{"formula": "Li2Si2O5", "sg": "Ccc2", "xc": "evGW0 from r2SCAN", "minimum direct band gap (evGW0) [eV]": 9.48}
{"formula": "tetragonal RbBa2Nb3O10 (rubidium barium niobium oxide)", "sg": "P4/mmm", "xc": "evGW0 from r2SCAN", "minimum direct band gap (evGW0) [eV]": 3.79}
{"formula": "BeP2O6", "sg": "P43212", "xc": "evGW0 from r2SCAN", "minimum direct band gap (evGW0) [eV]": 10.27}
{"formula": "orthorhombic Na2ZnS2 (sodium zinc sulfide)", "sg": "Ibam", "xc": "evGW0 from r2SCAN", "minimum direct band gap (evGW0) [eV]": 4.67}
{"formula": "orthorhombic Be2B2O5", "sg": "Cmc21", "xc": "evGW0 from r2SCAN", "minimum direct band gap (evGW0) [eV]": 11.71}
{"formula": "half-Heusler ZrIrSb", "xc": "evGW0 from PBE", "minimum direct band gap (evGW0) [eV]": 2.07, "expt.": "smallest direct gap = 1.9 eV (powder, diffuse reflectance)"}
{"formula": "monoclinic Mg(SO3F)2·2H2O", "sg": "P21/c", "xc": "evGW0 from r2SCAN", "minimum direct band gap (evGW0) [eV]": 10.88}
{"formula": "cubic lithium arsenide (Li3As)", "sg": "Fm-3m", "xc": "evGW0 from PBE", "minimum direct band gap (evGW0) [eV]": 3.56}
{"formula": "rhombohedral SiAsH", "sg": "R3", "xc": "evGW0 from PBE", "minimum direct band gap (evGW0) [eV]": 3.64}
{"formula": "tetragonal potassium perchlorate (KClO4)", "sg": "P41212", "xc": "evGW0 from r2SCAN", "minimum direct band gap (evGW0) [eV]": 10.42, "expt.": "KClO4 (Pnma): band gap = 6.0 eV (approximate value)"}
{"formula": "scheelite-type silver perrhenate", "xc": "evGW0 from r2SCAN", "minimum direct band gap (evGW0) [eV]": 4.77}
{"formula": "orthorhombic MgSiN2", "sg": "Pna21", "xc": "evGW0 from r2SCAN", "minimum direct band gap (evGW0) [eV]": 6.94, "expt.": "MgSiN2 (Pna21): smallest direct gap = 6.35 eV (film, optical transmittance)"}
{"formula": "monoclinic magnesium tetraphosphide (MgP4)", "sg": "P21/c", "xc": "evGW0 from r2SCAN", "minimum direct band gap (evGW0) [eV]": 1.67}
{"formula": "tetragonal Li7AsSe2", "sg": "I4/mmm", "xc": "evGW0 from PBE", "minimum direct band gap (evGW0) [eV]": 3.45}
{"formula": "orthorhombic potassium hydrogen disilicate (KSi2O4(OH))", "sg": "P212121", "xc": "evGW0 from r2SCAN", "minimum direct band gap (evGW0) [eV]": 9.18}
{"formula": "rhombohedral ScIrF6 (scandium iridium fluoride)", "sg": "R-3", "xc": "evGW0 from PBE", "minimum direct band gap (evGW0) [eV]": 6.05}
{"formula": "MgSO4", "sg": "Pnma", "xc": "evGW0 from r2SCAN", "minimum direct band gap (evGW0) [eV]": 10.18}
{"formula": "rhombohedral Ca2PCl", "sg": "R-3m", "xc": "evGW0 from PBE", "minimum direct band gap (evGW0) [eV]": 3.06}
{"formula": "monoclinic La(SeO4)Br", "sg": "C2/m", "xc": "evGW0 from r2SCAN", "minimum direct band gap (evGW0) [eV]": 6.54}
{"formula": "orthorhombic aluminum oxychloride (AlOCl)", "sg": "Pmmn", "xc": "evGW0 from PBE", "minimum direct band gap (evGW0) [eV]": 9.28}
{"formula": "CaSnN2", "sg": "Pna21", "xc": "evGW0 from r2SCAN", "minimum direct band gap (evGW0) [eV]": 2.74, "expt.": "CaSnN2 (R-3m): band gap = 2.3 eV (UV-vis diffuse reflectance)"}
{"formula": "berlinite-type boron phosphate", "xc": "evGW0 from r2SCAN", "minimum direct band gap (evGW0) [eV]": 11.56}
{"formula": "rhombohedral Na4BaP2 (sodium barium phosphide)", "sg": "R-3m", "xc": "evGW0 from r2SCAN", "minimum direct band gap (evGW0) [eV]": 2.09}
{"formula": "Y2(OH)3F3", "sg": "P-6", "xc": "evGW0 from r2SCAN", "minimum direct band gap (evGW0) [eV]": 8.97}
{"formula": "trigonal Cs2H17 (cesium hydride)", "sg": "P3", "xc": "evGW0 from r2SCAN", "minimum direct band gap (evGW0) [eV]": 5.94}
{"formula": "rhombohedral Mg2HfTiO6 (magnesium hafnium titanium oxide)", "sg": "R3", "xc": "evGW0 from PBE", "minimum direct band gap (evGW0) [eV]": 6.83}
{"formula": "β-boron oxide", "xc": "evGW0 from PBE", "minimum direct band gap (evGW0) [eV]": 12.47}
{"formula": "hexagonal K4Te2(CO3)", "sg": "P-6m2", "xc": "evGW0 from PBE", "minimum direct band gap (evGW0) [eV]": 3.66}
{"formula": "orthorhombic SrCaSi (strontium calcium silicide)", "sg": "Pnma", "xc": "evGW0 from r2SCAN", "minimum direct band gap (evGW0) [eV]": 1.08}
{"formula": "tetragonal ordered In0.5Al0.5F2", "sg": "P4/mbm", "xc": "evGW0 from PBE", "minimum direct band gap (evGW0) [eV]": 5.66}
{"formula": "monoclinic RbLiSi2O5", "sg": "P21", "xc": "evGW0 from r2SCAN", "minimum direct band gap (evGW0) [eV]": 8.83}
{"formula": "moganite (silica)", "xc": "evGW0 from PBE", "minimum direct band gap (evGW0) [eV]": 10.04, "expt.": "SiO2 (P42/mnm): optical gap = 8.75 eV (single crystal, 290 K, optical absorption threshold)"}